monoclinic AgCoTe4 (space group P2/m), at 1 GPa by PBEsol+DMFT -> largest long-lived d-shell local moment in the paramagnetic state 0.108 μB, largest equal-time local magnetic moment of any d shell 1.347 μB, effective mass enhancement 1.110
tetragonal RhGe2 (space group I4/mcm) by PET-OMAD-S (machine-learned potential) -> volume 15.4 Å³/atom
HfZrPt2Ga4 (space group Amm2) by MACE-MPA-0 (machine-learned potential) -> min. optical phonon freq. at Γ (imag. as negative) 70.74 cm^-1
tetragonal SnIn2S (space group I-42d), +2.25% strain along the [110] axis, no transverse cell relaxation by r2SCAN meta-GGA -> calculated electronic band gap 0.00 eV
cubic CaSrCs2H6 (space group Fm-3m) by DFT (PBEsol) (remark: without LO-TO splitting) -> highest Γ-point phonon frequency 1255 cm^-1
trigonal SnVS2Se2 (space group P-3m1) by rVV10 -> unit-cell edge length a 3.619 angstrom, c-axis lattice parameter 11.88 angstrom, calculated density 4.828 g/cm3, mean nearest-neighbour distance 2.578 angstrom, min. S–1NN distance 2.591 angstrom, longest S–neighbour distance in the first coordination sphere 2.591 angstrom
tetragonal Ga5IrLa (space group P4/mmm) by HSE06 hybrid DFT -> c33 174.6 GPa, c44 55.56 GPa, Voigt-Reuss-Hill Poisson ratio ν_VRH 0.238, polycrystalline P-wave velocity 4.539 km s⁻¹, shear sound speed (polycrystalline) 2.661 km s⁻¹, Debye temperature derived from elastic moduli 326.3 K
Zr4Mo4Al3Ga (space group Amm2) by r2SCAN meta-GGA -> min. optical phonon freq. at Γ (imag. as negative) 38.76 cm^-1
monoclinic arsenic(III) selenide, (010) biaxial strain, ε = +2.25% by r2SCAN+D3(BJ) -> unit-cell edge length a 4.439 angstrom, cell parameter along the b axis 9.895 angstrom, c-axis lattice parameter 13.07 angstrom, calculated density 4.740 g/cm3, mean nearest-neighbour distance 2.413 angstrom, min. Se–1NN distance 2.397 angstrom [expt.: As2Se3 (P21/c): a = 4.3, b = 9.94, c = 12.906 Å (X-ray diffraction, on the paper's own axes); unstrained As2Se3 (monoclinic, P21/c): density = 4.85 g/cm³ (single crystal, 293 K)]
orthorhombic Au4PtBa (space group Cmmm), at 4 GPa by DFT-LDA -> min. optical phonon freq. at Γ (imag. as negative) 55.46 cm^-1
tetragonal CoKO2 (space group P4/nmm) by LDA+U (remark: not the ground state) -> volume 13.6 Å³/atom [expt.: volume = 14.36 Å³/atom (diffraction)]
rock salt zinc(II) oxide, +1.5% strain along the [001] axis, no transverse cell relaxation by HSE06 hybrid DFT -> calculated minimum direct band gap 3.679 eV [expt.: unstrained ZnO (wurtzite, P63mc): band gap = 3.4 eV (300 K)]
Ti4Ta4SiGe3 (space group Amm2), +2.4% biaxial strain in the (100) plane, other dimensions held by DFT (PBEsol) -> density of states within about 0.4 eV of the Fermi energy 0.642 states/eV per atom, energy relative to the unstrained structure 23.18 meV/atom, average in-plane stress (tensile positive) 8.795 GPa
trigonal MoSeTe (space group P3m1) by r2SCAN+rVV10 -> min. optical phonon freq. at Γ (imag. as negative) 121.4 cm^-1
trigonal SnZrHfTe6 (space group P3m1) by BEEF-vdW -> density of states within about 0.2 eV of the Fermi energy 0.289 states/eV per atom
tetragonal ZrTiSb (space group I4mm) by MACE-MPA-0 (machine-learned potential) -> bulk modulus B 122 GPa
trigonal samarium oxysulfide (space group P-3m1) by DFT (PBEsol) -> unit-cell edge length a 3.844 angstrom, c-axis lattice parameter 6.610 angstrom, calculated density 7.160 g/cm3, mean nearest-neighbour distance 2.417 angstrom [expt.: a = 3.887, c = 6.709 Å (diffraction), density = 6.9 g/cm³ (hexagonal)]
monoclinic TaGaSe4 (space group P2/c) by DFT (PBEsol) -> G_VRH 20.56 GPa, Hill-averaged Young's modulus 51.53 GPa, Voigt-Reuss-Hill Poisson ratio ν_VRH 0.253, polycrystalline P-wave velocity 3.078 km s⁻¹, shear sound speed (polycrystalline) 1.769 km s⁻¹, Debye temperature derived from elastic moduli 203.2 K
tetragonal YSrNO (space group P4/mmm), in the CaYNO lattice by WC -> density of states within about 0.2 eV of the Fermi energy 0.008 states/eV per atom
tetragonal Fe5W3 (space group P4/mmm) by DFT (PBEsol) -> density of states within about 0.2 eV of the Fermi energy 0.807 states/eV per atom, spin polarisation near the Fermi level 4.61 %, largest on-site spin moment 2.012 μB
trigonal Mo3TaSe7Te (space group P3m1), at 4.5 GPa by r2SCAN+D3(BJ) -> min. optical phonon freq. at Γ (imag. as negative) 23.23 cm^-1
orthorhombic LaInO3 (space group Pnma) by vdW-DF3-opt2 -> calculated electronic band gap 2.79 eV
Ta2Ti2Ru (space group I4/mmm) by DFT (PBEsol) -> min. optical phonon freq. at Γ (imag. as negative) 96.73 cm^-1
Hf4ZnGa (space group I422) by PET-MAD-S 1.6 (machine-learned potential) -> min. optical phonon freq. at Γ (imag. as negative) 83.89 cm^-1